(001) cubic MgO surface (space group Fm-3m), t_film = 10.5 Å
functional: vdW-DF-cx
surface energy: 1.28 J m⁻²
expt.: surface energy = 1.2 J/m² (rock-salt, (001) face)

trigonal Mg2VBr6 (space group P-31m)
functional: MACE-MPA-0+D3(BJ) (machine-learned potential)
bulk modulus B: 43 GPa

monoclinic ordered SnSe0.75S1.25 (space group Cm)
functional: B3LYP
calculated Eg: 1.95 eV
expt.: SnSe0.75S1.25 (alloy, P-3m1): optical gap = 1.71 eV (300 K, piezoreflectance)

hexagonal Mn3Co3AsSb2 (space group P-62m)
functional: PBE
calculated Eg: 0.00 eV

WMoSi4 (space group C2/m), (100) surface, 7.9 Å film
functional: PBE
WF: 4.48 eV

wolframite InTaO4 (space group P2/c), (001) surface, 10.4 Å film
functional: r2SCAN
average distance from each atom to its closest neighbor: 1.937 Å
geometric slab thickness excluding atomic radii: 9.470 Å
minimum nearest-neighbour distance: 1.818 Å

hexagonal BP (space group P6_3/mmc), two-dimensional crystal, thickness of 3 layers
functional: LDA
cleavage energy Ecl: 0.18 J m⁻²

(100) orthorhombic Si3Ge2Sn surface (space group Imm2), film thickness: 6.0 Å, termination: H
functional: PBEsol
z_max − z_min of the non-H nuclei in the slab: 4.120 Å
minimum interatomic distance excluding H atoms: 2.380 Å

(010) orthorhombic MgCd2S3 surface (space group Imm2), t_film = 12.2 Å
functional: PBE
ionisation energy: 6.33 eV

(11-20) rhombohedral ordered Ga0.8Al0.2P surface (space group R3m), t_film = 7.7 Å
functional: HSE03
conduction band minimum below the vacuum level: 4.08 eV

TiTaAl6 (space group Cmmm), V substituting for Ta, 1 in 4
functional: r2SCAN
N(E) within ~0.4 eV of EF: 0.308 states/eV per atom

monoclinic Ru4Co2CuNiAl4 (space group C2/m)
functional: LAK
remark: doubtful: it includes the strain energy of another functional's geometry
energy relative to the composition-weighted average of Ru2CoCuAl2 and Ru2CoNiAl2 in their Cmmm forms: 5.773 meV atom⁻¹